Within r2SCAN, ScZr3N5 [Cmcm] (no spin) is found to have a mean atomic volume of 12.3 Å³/atom.
Within r2SCAN, MgFe2O4 [R-3m] is found to have a mean atomic volume of 11.2 Å³/atom. Experimentally, MgFe2O4 (P4122) has a volume of 9.98 Å³/atom (diffraction).
Zr3Ti2Mn3 [P6mm] was studied in r2SCAN, where its mean atomic volume equals 17.8 Å³/atom.
PtAu2CrO6 [Pc] was studied in r2SCAN+U, where its mean atomic volume equals 12.3 Å³/atom.
LiMnOs3 [C2/m] was studied in r2SCAN, where its mean atomic volume equals 14.6 Å³/atom.
Within r2SCAN, GaMo3O6 [P-1] (no spin) is found to have a mean atomic volume of 11.8 Å³/atom.
Within r2SCAN, CaZrO [P-3m1] is found to have a mean atomic volume of 18.5 Å³/atom.
Within r2SCAN+rVV10, Ru2O2(SO4) [P4_2/mbc] is found to have a mean atomic volume of 11.6 Å³/atom.
Within r2SCAN, NiZrWN4 [P1] is found to have a mean atomic volume of 12.1 Å³/atom.
Y4Rh6PtGe6 [Im-3m] was studied in r2SCAN, where its mean atomic volume equals 17.3 Å³/atom.
Sr8Ti8C9 [P4/nmm] was studied in r2SCAN, where its mean atomic volume equals 25.1 Å³/atom.
HoGaBr6 [P2_1/c] was studied in r2SCAN+rVV10, where its mean atomic volume equals 33.6 Å³/atom.
Within r2SCAN+rVV10, Bi2WO7 [Fmm2] is found to have a mean atomic volume of 14.2 Å³/atom.
Ti2Pt3Ag [C2/m] was studied in r2SCAN, where its mean atomic volume equals 15.9 Å³/atom.
ZrV2O6 [Pbca] was studied in r2SCAN+U, where its mean atomic volume equals 13.1 Å³/atom.
Within r2SCAN, Co8Pd [I4/mmm] is found to have a mean atomic volume of 11.4 Å³/atom.